Relaxed structures from a DFT study of Nb on Si's site in HfSiO4 (I41/amd)

They can include metastable forms and reference structures, such as a clean host or a free molecule. Learned potentials proposed many of the starting structures, and made any amorphous part.

A periodic cell (Hf42NbO168Si41, charge -4, atomic moments summing to 0.8 μB), relaxed in r2SCAN with forces of up to 0.16 eV/Å left:
252
Lattice="-13.1625 0 5.9708 -6.5812 -13.1625 0 3.2906 3.2906 14.927" pbc="T T T"
O -4.534 -8.187 0.326
Si -3.274 -4.926 0.753
O -6.369 -12.804 0.964
O -3.237 -6.134 1.836
O -3.267 -3.687 1.8
O -9.655 -12.684 1.888
Nb -6.575 -11.138 2.014
O -5.694 -9.355 2.232
Si -6.57 -4.955 2.218
Hf -3.257 -1.571 2.227
O -5.35 -1.635 2.643
O -1.188 -1.631 2.628
O -7.77 -8.125 2.655
O -5.079 -7.409 3.176
O -11.959 -11.541 3.325
O -7.8 -4.957 3.295
O -5.376 -4.817 3.316
O -7.833 -11.412 3.53
Si -6.423 -8.204 3.64
Hf -9.866 -4.953 3.712
Hf -3.295 -4.963 3.714
Si -6.568 -1.661 3.72
Hf -9.87 -11.518 3.781
O -9.86 -2.87 4.114
O -3.27 -2.873 4.133
O -9.912 -9.434 4.172
O -9.894 -7 4.167
O -3.31 -0.442 4.17
O -13.171 -9.459 4.803
O -6.47 -9.395 4.811
O -13.171 -7.022 4.804
O -6.59 -2.866 4.809
O -0.036 -0.465 4.843
O -6.579 -0.442 4.8
O -6.769 -7.028 4.871
Hf -13.17 -11.529 5.206
Hf -6.556 -11.508 5.201
Si -9.905 -8.221 5.239
Hf -13.167 -4.96 5.225
Hf -6.588 -4.992 5.201
Si -9.862 -1.664 5.205
Si -3.291 -1.674 5.221
O -17.655 -11.453 5.629
O -15.232 -11.536 5.621
O -4.504 -4.979 5.627
O -11.094 -4.935 5.624
O -8.663 -4.906 5.622
O -11.117 -11.537 5.66
O -8.672 -11.547 5.716
O -2.056 -4.851 5.664
O -8.704 -8.267 6.328
O -15.245 -8.229 6.26
O -11.128 -8.219 6.312
O -4.487 -8.149 6.303
O -11.07 -1.709 6.28
O -8.646 -1.658 6.282
O -4.51 -1.674 6.301
O -2.085 -1.67 6.316
Si -16.441 -11.525 6.716
Si -9.903 -11.54 6.74
Hf -13.225 -8.244 6.733
Hf -6.602 -8.223 6.657
Si -9.877 -4.929 6.7
Si -3.291 -4.935 6.705
Hf -6.584 -1.665 6.698
Hf -13.141 -1.612 6.665
O -13.178 -10.325 7.124
O -6.594 -10.293 7.124
O -13.184 -6.159 7.131
O -6.595 -6.156 7.136
O -13.157 -3.728 7.108
O -6.581 -3.727 7.118
O -6.592 0.404 7.127
O 0.001 0.409 7.143
O -16.402 -10.335 7.817
O -9.923 -10.322 7.811
O -9.876 -6.151 7.768
O -3.264 -6.149 7.783
O -9.873 -3.723 7.789
O -3.324 -3.728 7.796
O -9.866 0.395 7.763
O -3.334 0.404 7.818
Si -13.177 -11.539 8.205
Si -6.588 -11.515 8.188
Hf -9.906 -8.238 8.189
Hf -3.304 -8.236 8.205
Si -13.17 -4.929 8.196
Si -6.587 -4.938 8.199
Hf -3.294 -1.663 8.212
Hf -9.874 -1.64 8.201
Hf -16.641 -8.246 8.258
O -14.434 -8.255 8.592
O -11.997 -8.231 8.618
O -7.834 -8.231 8.613
O -5.379 -8.231 8.613
O -11.918 -1.655 8.631
O -7.796 -1.672 8.611
O -5.364 -1.66 8.622
O -1.219 -1.658 8.621
O -14.37 -11.55 9.3
O -11.953 -11.538 9.281
O -14.369 -4.897 9.291
O -11.946 -4.944 9.267
O -7.808 -4.925 9.272
O -5.369 -4.939 9.272
O -1.23 1.629 9.265
O 1.215 1.636 9.263
O -18.443 -11.703 9.504
Si -13.232 -8.231 9.687
Si -6.609 -8.234 9.685
Hf -9.881 -4.942 9.679
Hf -3.296 -4.95 9.68
Si -6.585 -1.661 9.694
Si 0 -1.651 9.694
Si -13.148 -1.638 9.691
Hf -3.303 1.632 9.697
Hf -16.497 -11.518 9.755
O -9.943 -9.459 10.077
O -16.5 -9.411 10.137
O -9.941 -7.014 10.065
O -3.293 -7.018 10.082
O -9.874 -2.877 10.118
O -3.287 -2.874 10.111
O -9.816 -0.448 10.117
O -3.29 -0.448 10.117
O -16.114 -6.94 10.235
O -6.615 -9.472 10.732
O -6.619 -6.997 10.734
O -13.202 -9.452 10.767
O -13.197 -7.013 10.77
O -13.145 -2.87 10.765
O -6.586 -2.877 10.771
O -6.584 -0.447 10.776
O -0.006 -0.437 10.774
Si -9.948 -8.234 11.139
Hf -13.168 -11.52 11.173
Si -16.411 -8.185 11.211
Si -3.311 -8.234 11.169
Hf -6.594 -4.969 11.181
Hf -13.177 -4.94 11.178
Si -9.861 -1.657 11.191
Si -3.288 -1.662 11.196
Hf -0.008 1.654 11.17
O -15.212 -11.52 11.633
O -2.083 -4.952 11.577
O -11.102 -4.943 11.586
O -8.676 -4.95 11.585
O -4.515 -4.946 11.568
O -4.514 1.617 11.597
O -2.089 1.623 11.582
O -17.646 -11.516 11.714
O -8.708 -8.237 12.149
O -11.142 -8.233 12.224
O -4.547 -8.221 12.193
O -15.23 -8.313 12.33
O -8.65 -1.666 12.276
O -4.511 -1.658 12.261
O -2.068 -1.663 12.267
O -11.079 -1.638 12.269
Hf -13.16 -8.236 12.707
Si -9.89 -4.944 12.669
Si -3.304 -4.945 12.652
Hf -6.575 -1.661 12.679
Hf -13.165 -1.64 12.668
Hf 0 -1.648 12.686
Si -9.83 1.639 12.725
Si -3.294 1.615 12.676
Hf -6.692 -8.245 12.762
O -6.604 -10.356 13.026
O -13.144 -10.319 13.093
O -13.177 -6.15 13.092
O -6.597 -6.134 13.061
O -13.139 -3.715 13.097
O -6.603 -3.721 13.089
O -6.574 0.411 13.098
O -0.005 0.406 13.108
O -9.886 -10.333 13.746
O -3.314 -6.177 13.711
O -9.902 -6.149 13.748
O -9.889 -3.721 13.74
O -3.313 -3.723 13.707
O -16.421 -10.314 13.803
O -9.817 0.412 13.79
O -3.276 0.399 13.752
Hf -3.328 -8.299 14.084
Hf -9.768 -8.239 14.141
Si -13.161 -4.935 14.169
Si -6.63 -4.946 14.165
Hf -9.871 -1.666 14.179
Hf -3.28 -1.688 14.198
Si -6.566 1.631 14.17
Si 0.002 1.651 14.162
O -5.424 -8.368 14.415
O -7.878 -8.221 14.418
O -14.395 -8.227 14.617
O -11.967 -8.232 14.577
O -7.799 -1.665 14.59
O -5.369 -1.661 14.578
O -1.201 -1.652 14.594
O -11.944 -1.647 14.59
O -14.381 -4.928 15.243
O -7.841 -4.923 15.237
O -5.421 -4.942 15.242
O -7.78 1.638 15.25
O 1.23 1.669 15.223
O -11.953 -4.942 15.257
O -5.353 1.627 15.253
O -1.202 1.675 15.254
Hf -3.367 -5.112 15.591
Si -13.157 -8.232 15.668
Hf -9.871 -4.972 15.668
Si -6.578 -1.663 15.664
Hf -9.868 1.629 15.661
Hf -3.272 1.644 15.659
Si -5.581 -8.091 16.027
O -3.278 -2.863 16.047
O -16.457 -9.464 16.077
O -9.879 -9.465 16.082
O -9.88 -7.013 16.09
O -9.88 -2.886 16.071
O -9.868 -0.461 16.077
O -3.3 -0.43 16.073
O -13.154 -9.452 16.748
O -13.16 -2.87 16.738
O -6.589 -2.868 16.75
O -6.575 -0.438 16.732
O -13.154 -7.013 16.75
O -6.577 -6.977 16.785
Si -9.86 -8.242 17.148
Hf -6.568 1.638 17.146
Hf -6.541 -4.963 17.189
Hf -13.165 -4.942 17.16
Si -9.872 -1.677 17.156
O -11.089 1.572 17.529
O -8.648 1.582 17.533
O -11.095 -4.946 17.58
O -8.656 -4.937 17.578
O -4.498 1.632 17.571
O -15.224 -8.227 18.185
O -11.093 -8.237 18.228
O -11.093 -1.676 18.226
O -8.654 -1.675 18.229
Si -9.872 1.564 18.602
Hf -13.17 -8.219 18.656
Si -9.87 -4.949 18.655
O -13.189 -6.141 19.06
O -13.185 -3.72 19.051
O -6.595 2.853 19.064
O -9.865 2.786 19.635
O -9.868 0.366 19.691
Si -13.187 -4.925 20.151
O -11.945 -1.655 20.548

A periodic cell (Hf16NbO64Si15, charge -3, atomic moments summing to 1.5 μB), relaxed in r2SCAN with forces of up to 0.24 eV/Å left:
96
Lattice="6.5812 -6.5812 5.9708 6.5812 6.5812 5.9708 -6.5812 -6.5812 5.9708" pbc="T T T"
O -1.341 -2.021 2.76
O 1.29 -2.029 2.758
Si -0.023 -1.381 3.627
Hf 3.253 1.643 3.806
O 3.338 -2.888 4.189
O 3.261 -0.454 4.159
O -0.024 -2.777 4.832
O -0.024 -0.424 5.006
Hf -0.024 -4.833 5.213
Si 3.286 -1.663 5.242
O -4.506 -4.94 5.607
O 4.458 -4.933 5.608
O -2.094 -4.952 5.674
O 2.047 -4.955 5.674
O 4.495 1.611 5.673
O 2.064 1.627 5.755
O 2.08 -1.661 6.32
O 4.49 -1.64 6.325
O 6.551 -6.406 6.473
Si -3.336 -4.949 6.73
Si 3.288 -4.949 6.731
Hf 6.557 -1.808 6.722
Hf -0.023 -1.675 6.696
Si 3.296 1.612 6.775
O 6.561 -3.752 6.975
Hf 6.557 4.827 6.956
O -0.024 -6.157 7.145
O -0.022 -3.751 7.105
O 6.555 2.727 7.107
O 6.558 0.333 7.176
O -3.416 -6.17 7.806
O 3.369 -6.172 7.805
O -3.331 -3.739 7.809
O 3.281 -3.739 7.81
O 3.294 0.398 7.848
O 3.299 2.833 7.829
Hf -3.336 -8.273 8.232
Hf 3.286 -8.273 8.23
Nb 6.558 -5.591 8.233
Si -0.024 -4.939 8.211
Hf 3.26 -1.683 8.224
Si 6.558 1.553 8.228
O -1.246 -8.181 8.603
O 1.195 -8.182 8.602
O -1.258 -1.805 8.57
O 1.211 -1.805 8.572
O 5.327 -1.699 8.663
O 7.789 -1.696 8.666
O -1.242 -4.916 9.284
O 1.193 -4.918 9.286
O 5.342 1.618 9.314
O 7.773 1.619 9.314
O 5.238 -4.901 9.509
O 7.876 -4.892 9.507
Si -0.024 -1.635 9.634
Si -0.025 -8.151 9.673
Si 6.557 -1.655 9.719
Hf 3.259 1.64 9.731
Hf 9.856 1.64 9.732
Hf 3.279 -4.94 9.775
O 3.267 -7.035 10.131
O 3.221 -0.446 10.143
O 9.898 -0.445 10.144
O 3.193 -9.469 10.161
O 3.233 -2.873 10.158
O 9.883 -2.873 10.157
O -0.023 -0.158 10.153
O -0.027 -9.366 10.724
O -0.025 -6.941 10.744
O -0.024 -2.763 10.808
O 6.555 -2.836 10.829
O 6.555 -0.415 10.779
Hf -0.024 -11.476 11.104
Si 3.247 -8.244 11.214
Hf -0.025 -4.919 11.201
Si 3.23 -1.656 11.229
Si 9.885 -1.656 11.228
Hf 6.557 -4.916 11.262
O 2.037 -4.968 11.645
O 4.467 -4.953 11.725
O 2.043 -8.219 12.297
O 4.453 -8.241 12.29
O 2.041 -1.688 12.328
O 11.072 -1.691 12.329
O 4.47 -1.645 12.278
O 8.643 -1.645 12.275
Si 3.236 -4.969 12.746
Hf 6.557 -1.624 12.673
O 6.557 -3.695 13.096
O 6.556 -6.154 13.19
O 3.238 -6.183 13.819
O 3.234 -3.748 13.8
Hf 3.273 -8.264 14.196
Si 6.557 -4.9 14.201
O 5.295 -4.746 15.207
O 7.818 -4.745 15.208

A periodic cell (Hf16NbO64Si15, charge -5), relaxed in r2SCAN with forces of up to 0.18 eV/Å left:
96
Lattice="6.5812 -6.5812 5.9708 6.5812 6.5812 5.9708 -6.5812 -6.5812 5.9708" pbc="T T T"
O -1.177 -1.589 2.624
O 1.26 -1.581 2.653
Si 0.032 -1.579 3.701
Hf 3.335 1.669 3.81
O 3.409 -2.828 4.156
O 3.358 -0.409 4.169
O 0.038 -2.801 4.769
O 0.011 -0.393 4.808
Hf -0.013 -4.885 5.192
Si 3.344 -1.623 5.244
O 4.441 -5.555 5.34
O -4.394 -5.074 5.472
O -1.915 -4.869 5.467
O 2.265 -4.736 5.664
O 4.574 1.663 5.671
O 2.139 1.647 5.783
O 2.079 -1.595 6.261
O 4.506 -1.535 6.356
O 5.213 -3.936 6.633
Hf 6.618 4.935 6.617
Si 3.645 -4.798 6.66
Hf 0.016 -1.622 6.674
Hf 6.566 -2.192 6.815
Si 3.383 1.686 6.791
O 6.566 -6.242 6.878
O 0.064 -6.119 7.116
Si -4.217 -4.805 7.073
O 0.023 -3.673 7.109
O 6.695 0.427 7.064
O 6.681 2.894 7.121
O 3.512 -6.05 7.791
O -3.238 -3.669 7.819
O 3.371 0.466 7.845
O 3.408 2.956 7.789
O -3.398 -6.099 7.852
O 3.187 -3.667 7.878
Nb 6.675 -4.677 8.015
Si 6.675 1.621 8.14
Hf -3.257 -8.132 8.219
Hf 3.345 -8.138 8.192
Si 0.019 -4.894 8.185
Hf 3.318 -1.625 8.216
O -1.169 -8.217 8.582
O 1.266 -8.206 8.588
O -1.21 -1.664 8.58
O 1.232 -1.676 8.556
O 7.821 -1.662 8.635
O 5.357 -1.672 8.691
O 5.44 1.653 9.168
O -1.202 -4.89 9.251
O 1.233 -4.902 9.256
O 7.839 1.661 9.288
O 5.33 -4.801 9.54
O 7.892 -4.825 9.6
Si 0.024 -1.707 9.63
Si 0.045 -8.198 9.678
Hf 3.335 -4.869 9.697
Si 6.614 -1.622 9.706
Hf 9.88 1.618 9.713
Hf 3.428 1.675 9.812
O 9.727 -0.51 9.989
O 3.324 -9.373 10.08
O 3.279 -6.964 10.118
O 3.347 -0.439 10.078
O 9.936 -2.871 10.173
O 3.283 -2.832 10.178
O 0.023 -6.904 10.587
O 0.048 -9.428 10.722
O 0.026 -2.902 10.73
O 0.081 -0.49 10.65
O 6.629 -2.78 10.847
O 6.644 -0.389 10.761
Hf -0.057 -11.56 11.16
Si 3.286 -8.196 11.188
Hf 0.055 -5.006 11.185
Hf 6.609 -4.887 11.224
Si 3.327 -1.588 11.204
Si 9.896 -1.603 11.171
O 2.113 -4.895 11.586
O 4.547 -4.883 11.75
O 4.525 -8.151 12.237
O 11.13 -1.628 12.222
O 2.081 -8.276 12.267
O 2.11 -1.587 12.268
O 4.543 -1.573 12.278
O 8.71 -1.553 12.282
Si 3.281 -4.877 12.718
Hf 6.623 -1.594 12.682
O 6.611 -6.142 13.111
O 6.658 -3.667 13.091
O 3.252 -6.124 13.752
O 3.226 -3.639 13.759
Hf 3.275 -8.24 14.146
Si 6.633 -4.894 14.162
O 5.343 -4.834 15.127
O 7.846 -4.9 15.206

A periodic cell (Hf16NbO64Si15, charge +1), relaxed in HSE06 with forces of up to 0.11 eV/Å left:
96
Lattice="6.5812 -6.5812 5.9708 6.5812 6.5812 5.9708 -6.5812 -6.5812 5.9708" pbc="T T T"
O -1.209 -1.622 2.648
O 1.209 -1.621 2.649
Si 0 -1.64 3.728
Hf 3.377 1.644 3.782
O 3.297 -2.857 4.152
O 3.307 -0.429 4.153
O 0 -2.851 4.805
O 0 -0.41 4.794
Hf -0.001 -4.937 5.224
Si 3.293 -1.643 5.225
O -2.086 -4.937 5.644
O 2.087 -4.937 5.644
O -4.528 -4.938 5.657
O 4.527 -4.936 5.656
O 2.091 1.645 5.706
O 4.523 1.645 5.661
O 2.08 -1.64 6.298
O 4.508 -1.631 6.297
Si -3.296 -4.937 6.722
Si 3.297 -4.937 6.721
Hf -0.001 -1.661 6.705
Hf 6.582 -1.559 6.667
Hf 6.582 4.848 6.668
Si 3.312 1.644 6.752
O 6.579 -6.255 6.987
O 6.582 -3.617 6.99
O 0 -6.145 7.118
O 0 -3.729 7.117
O 6.581 0.448 7.141
O 6.582 2.841 7.141
O -3.313 -6.146 7.801
O 3.315 -6.145 7.801
O -3.315 -3.728 7.802
O 3.314 -3.728 7.802
O 3.324 0.43 7.82
O 3.324 2.859 7.82
Hf -3.293 -8.225 8.21
Hf 3.293 -8.225 8.213
Si 0 -4.937 8.19
Nb 6.582 -4.937 8.211
Hf 3.293 -1.648 8.211
Si 6.582 1.645 8.23
O -1.214 -8.194 8.601
O 1.215 -8.194 8.6
O -1.214 -1.68 8.601
O 1.214 -1.68 8.6
O 5.373 -1.67 8.619
O 7.79 -1.669 8.62
O -1.196 -4.936 9.28
O 1.197 -4.937 9.28
O 5.373 1.644 9.302
O 7.789 1.644 9.303
O 5.262 -4.937 9.432
O 7.901 -4.94 9.431
Si 0 -8.207 9.668
Si 0 -1.668 9.668
Si 6.581 -1.652 9.699
Hf 3.306 1.645 9.715
Hf 9.856 1.645 9.712
Hf 3.204 -4.937 9.755
O 3.285 -9.439 10.123
O 3.276 -7.009 10.124
O 3.276 -2.864 10.124
O 9.886 -2.863 10.123
O 3.285 -0.435 10.122
O 9.879 -0.435 10.123
O 0 -9.427 10.714
O 0 -0.446 10.713
O 0 -6.996 10.759
O 0 -2.878 10.759
O 6.583 -2.884 10.763
O 6.581 -0.442 10.777
Hf 0.001 -11.518 11.079
Si 3.288 -8.225 11.196
Hf 0.001 -4.937 11.196
Si 3.288 -1.649 11.195
Si 9.875 -1.649 11.196
Hf 6.581 -4.938 11.311
O 2.059 -4.937 11.632
O 4.491 -4.937 11.679
O 2.073 -8.212 12.267
O 4.502 -8.221 12.269
O 2.073 -1.66 12.267
O 4.502 -1.653 12.268
O 8.662 -1.652 12.269
O 11.089 -1.662 12.268
Si 3.269 -4.937 12.724
Hf 6.581 -1.631 12.678
O 6.582 -6.156 13.12
O 6.582 -3.718 13.119
O 3.257 -6.151 13.791
O 3.257 -3.722 13.791
Hf 3.288 -8.229 14.179
Si 6.581 -4.937 14.181
O 5.362 -4.937 15.242
O 7.801 -4.936 15.242

A periodic cell (Hf16NbO64Si15, net moment 1 μB), relaxed in HSE06 with forces of up to 0.13 eV/Å left:
96
Lattice="6.5812 -6.5812 5.9708 6.5812 6.5812 5.9708 -6.5812 -6.5812 5.9708" pbc="T T T"
O -1.197 -1.599 2.631
O 1.22 -1.618 2.664
Si -0.002 -1.635 3.727
Hf 3.33 1.638 3.791
O 3.326 -0.437 4.147
O 3.304 -2.862 4.159
O -0.005 -2.859 4.792
O -0.05 -0.437 4.824
Hf -0.001 -4.935 5.222
Si 3.292 -1.643 5.223
O 4.5 -4.986 5.623
O -4.499 -4.885 5.623
O -2.077 -4.929 5.654
O 2.078 -4.941 5.652
O 4.523 1.645 5.661
O 2.095 1.662 5.743
O 2.073 -1.633 6.288
O 4.498 -1.609 6.3
Si -3.301 -4.933 6.72
Si 3.301 -4.937 6.719
Hf -0.009 -1.66 6.696
Hf 6.575 -1.603 6.653
Hf 6.59 4.898 6.655
Si 3.325 1.652 6.764
O 6.731 -6.239 6.896
O 6.433 -3.628 6.895
O 0.002 -6.141 7.116
O 0 -3.729 7.117
O 6.577 0.441 7.139
O 6.585 2.853 7.14
O -3.315 -6.155 7.782
O 3.334 -6.133 7.814
O -3.336 -3.737 7.815
O 3.318 -3.717 7.783
O 3.332 0.436 7.83
O 3.347 2.87 7.825
Hf -3.293 -8.224 8.208
Hf 3.306 -8.211 8.21
Si 0 -4.935 8.197
Nb 6.581 -4.933 8.208
Hf 3.293 -1.647 8.209
Si 6.582 1.647 8.22
O -1.211 -8.183 8.586
O 1.225 -8.169 8.59
O -1.224 -1.701 8.591
O 1.211 -1.686 8.587
O 5.362 -1.671 8.634
O 7.78 -1.687 8.602
O -1.206 -4.938 9.277
O 1.205 -4.931 9.277
O 5.374 1.647 9.299
O 7.788 1.644 9.3
O 7.886 -5.089 9.52
O 5.276 -4.788 9.521
Si 0.006 -8.19 9.651
Si -0.005 -1.679 9.652
Si 6.584 -1.655 9.697
Hf 9.857 1.639 9.718
Hf 3.306 1.655 9.721
Hf 3.251 -4.928 9.765
O 3.302 -9.423 10.109
O 3.288 -7.003 10.13
O 3.256 -2.852 10.117
O 9.875 -2.866 10.129
O 3.28 -0.426 10.129
O 9.862 -0.447 10.109
O 0.014 -9.42 10.671
O -0.015 -0.449 10.674
O -0.002 -6.993 10.754
O 0.001 -2.876 10.755
O 6.633 -2.854 10.792
O 6.587 -0.432 10.764
Hf 0.001 -11.515 11.099
Si 3.288 -8.223 11.194
Hf 0.001 -4.935 11.194
Si 3.29 -1.646 11.193
Si 9.876 -1.647 11.194
Hf 6.58 -4.937 11.289
O 2.058 -4.934 11.633
O 4.487 -4.95 11.716
O 2.068 -8.222 12.256
O 4.489 -8.237 12.279
O 2.084 -1.679 12.27
O 4.509 -1.657 12.257
O 8.675 -1.634 12.278
O 11.095 -1.647 12.258
Si 3.256 -4.941 12.735
Hf 6.589 -1.63 12.668
O 6.581 -6.16 13.125
O 6.584 -3.71 13.124
O 3.234 -6.16 13.796
O 3.248 -3.724 13.801
Hf 3.276 -8.24 14.177
Si 6.581 -4.935 14.179
O 5.357 -4.936 15.234
O 7.806 -4.933 15.233

A periodic cell (Hf16NbO64Si15, charge -1, net moment 2 μB), relaxed in HSE06 with forces of up to 0.21 eV/Å left:
96
Lattice="6.5812 -6.5812 5.9708 6.5812 6.5812 5.9708 -6.5812 -6.5812 5.9708" pbc="T T T"
O -1.21 -1.605 2.649
O 1.21 -1.604 2.65
Si 0 -1.631 3.724
Hf 3.297 1.644 3.814
O 3.29 -2.853 4.152
O 3.316 -0.435 4.156
O 0 -2.863 4.785
O -0.002 -0.455 4.842
Hf -0.001 -4.937 5.224
Si 3.293 -1.644 5.225
O -4.485 -4.937 5.611
O 4.483 -4.937 5.609
O -2.074 -4.937 5.665
O 2.074 -4.938 5.664
O 4.53 1.645 5.671
O 2.103 1.646 5.798
O 2.084 -1.647 6.298
O 4.502 -1.623 6.295
Hf 6.582 -1.639 6.634
Hf 6.583 4.931 6.636
Si -3.307 -4.937 6.726
Si 3.306 -4.937 6.725
Hf 0 -1.66 6.694
O 6.578 -6.25 6.806
O 6.58 -3.621 6.805
Si 3.345 1.645 6.786
O 0 -6.141 7.113
O 0 -3.733 7.113
O 6.581 0.435 7.146
O 6.581 2.855 7.146
O -3.331 -6.147 7.8
O 3.332 -6.146 7.801
O -3.332 -3.727 7.801
O 3.332 -3.728 7.8
O 3.363 0.424 7.844
O 3.364 2.865 7.845
Hf -3.305 -8.213 8.21
Hf 3.305 -8.213 8.211
Si 0 -4.937 8.201
Nb 6.583 -4.934 8.21
Hf 3.305 -1.661 8.211
Si 6.582 1.645 8.219
O -1.221 -8.154 8.576
O 1.221 -8.154 8.576
O -1.222 -1.719 8.578
O 1.222 -1.72 8.576
O 5.371 -1.687 8.62
O 7.791 -1.687 8.62
O -1.209 -4.937 9.275
O 1.21 -4.937 9.274
O 5.377 1.644 9.306
O 7.786 1.644 9.307
Si 0 -8.173 9.634
O 5.268 -4.938 9.614
O 7.897 -4.945 9.616
Si 0.001 -1.7 9.635
Si 6.581 -1.662 9.694
Hf 3.304 1.645 9.73
Hf 9.858 1.645 9.726
Hf 3.286 -4.937 9.787
O 3.292 -9.434 10.123
O 3.268 -7.016 10.127
O 3.268 -2.858 10.126
O 9.894 -2.857 10.126
O 3.292 -0.439 10.123
O 9.871 -0.44 10.123
O -0.001 -9.415 10.621
O 0.001 -0.459 10.622
O -0.001 -6.988 10.749
O 0 -2.884 10.75
O 6.583 -2.841 10.809
O 6.581 -0.43 10.757
Hf 0 -11.518 11.105
Si 3.289 -8.225 11.196
Hf 0.002 -4.936 11.196
Si 3.289 -1.648 11.195
Si 9.874 -1.648 11.196
Hf 6.581 -4.939 11.287
O 2.052 -4.937 11.642
O 4.479 -4.937 11.77
O 2.079 -8.204 12.264
O 4.498 -8.229 12.269
O 2.08 -1.668 12.265
O 11.083 -1.669 12.265
O 4.498 -1.646 12.267
O 8.666 -1.645 12.269
Hf 6.581 -1.633 12.663
Si 3.236 -4.937 12.756
O 6.582 -6.171 13.138
O 6.582 -3.702 13.138
O 3.217 -6.158 13.814
O 3.218 -3.715 13.814
Hf 3.276 -8.242 14.179
Si 6.581 -4.937 14.181
O 5.347 -4.937 15.224
O 7.816 -4.936 15.224

A periodic cell (Hf16NbO64Si15, charge -2, net moment 1 μB), relaxed in HSE06 with forces of up to 0.20 eV/Å left:
96
Lattice="6.5812 -6.5812 5.9708 6.5812 6.5812 5.9708 -6.5812 -6.5812 5.9708" pbc="T T T"
O -1.221 -1.689 2.666
O 1.201 -1.627 2.669
Si -0.011 -1.663 3.743
Hf 3.272 1.635 3.775
O 3.377 -0.436 4.111
O 3.207 -2.842 4.181
O 0.053 -2.869 4.825
O -0.091 -0.441 4.795
Si 3.249 -1.603 5.229
Hf 0.042 -4.956 5.25
O 2.099 -5.119 5.598
O -4.505 -4.959 5.643
O -2.084 -4.966 5.659
O 4.467 -4.86 5.677
O 2.135 1.636 5.725
O 4.541 1.628 5.674
O 2.017 -1.289 6.204
O 4.474 -1.677 6.292
Si -3.305 -4.952 6.727
Hf 0.038 -1.665 6.732
Hf 6.58 -1.649 6.679
Hf 6.575 4.9 6.69
Si 3.267 -4.778 6.827
Si 3.348 1.615 6.777
O 6.637 -3.634 6.981
O 6.529 -6.255 7.053
O -0.1 -3.75 7.131
O 6.591 0.433 7.138
O 0.008 -6.162 7.155
O 6.581 2.846 7.151
O 2.501 -3.422 7.276
O -3.324 -6.165 7.796
O 3.182 -6.121 7.808
O -3.313 -3.743 7.809
O 3.329 2.849 7.83
O 3.358 0.405 7.853
Hf -3.303 -8.234 8.222
Hf 3.281 -8.2 8.21
Si 0.014 -4.939 8.232
O 4.431 -4.078 8.231
Hf 3.305 -1.788 8.173
Si 6.584 1.632 8.221
Nb 6.199 -4.953 8.397
O -1.217 -8.212 8.607
O 1.211 -8.208 8.61
O -1.213 -1.687 8.632
O 1.207 -1.607 8.62
O 5.391 -1.588 8.614
O 7.813 -1.655 8.653
O -1.207 -4.947 9.302
O 1.215 -4.931 9.321
O 5.391 1.642 9.318
O 7.802 1.631 9.283
O 7.811 -4.945 9.481
Si -0.003 -8.208 9.675
Si 0.004 -1.645 9.694
Si 6.581 -1.644 9.7
Hf 3.299 1.6 9.721
Hf 3.428 -4.995 9.797
Hf 9.86 1.626 9.786
O 3.281 -9.472 10.139
O 3.309 -7.065 10.134
O 3.246 -2.882 10.121
O 9.891 -2.875 10.139
O 9.912 -0.469 10.117
O 3.283 -0.451 10.155
O 0.005 -9.43 10.708
O -0.001 -7.014 10.769
O 0.004 -2.858 10.777
O 6.526 -2.877 10.755
O 6.575 -0.453 10.799
O -0.017 -0.438 10.758
Hf -0.014 -11.495 11.222
Si 3.304 -8.269 11.213
Hf 0.029 -4.941 11.189
Si 3.274 -1.671 11.196
Si 9.868 -1.66 11.205
Hf 6.629 -4.965 11.281
O 2.078 -4.952 11.676
O 4.509 -4.949 11.667
O 4.514 -8.261 12.287
O 2.091 -8.22 12.282
O 2.072 -1.681 12.285
O 4.487 -1.682 12.274
O 8.643 -1.686 12.26
O 11.066 -1.653 12.292
Si 3.289 -4.949 12.742
Hf 6.567 -1.651 12.684
O 6.523 -6.168 13.163
O 6.572 -3.712 13.158
O 3.303 -6.168 13.8
O 3.294 -3.73 13.805
Hf 3.3 -8.246 14.193
Si 6.568 -4.942 14.218
O 5.36 -4.927 15.298
O 7.797 -4.949 15.266
